Simulation summary

Formula  Symmetry  measured  Theory  Bulk modulus [GPa]
ordered In0.25Al0.75Sb  Pmn21, orthorhombic  -  r²SCAN  53
La4Si2PO8Cl  P21/m  -  r²SCAN  77
Ba25TiF54  P1, triclinic  -  r²SCAN  52
hexagonal ZnS  -  bulk modulus = 76 GPa (single crystal)  r²SCAN  78
Ce2AsO2  P-3m1, trigonal  -  r²SCAN  113
SrCdHf2O6  R-3, rhombohedral  -  r²SCAN  138
Ba2Zr2Al7  P-3m1  -  r²SCAN  26
CuMg2InS4  I-42m, tetragonal  -  r²SCAN  66
SrSc7As4S4  Cmmm  -  r²SCAN  87
ordered Hf0.5Zr1.5Pd  Fd-3m, cubic  -  r²SCAN  130
La4SeSI4  R-3m, rhombohedral  -  r²SCAN+D4  23
CoNi2H  P-3m1, trigonal  -  r²SCAN  217
HfTa2O3(PO4)2F2  P21  -  r²SCAN+rVV10  51
Hf6TeO14  P-1, triclinic  -  r²SCAN  157
CsHf8N10  R-3m  -  r²SCAN+rVV10  126
Ti9W9Re8Tc6  Fm-3m  -  GGA-PBEsol  278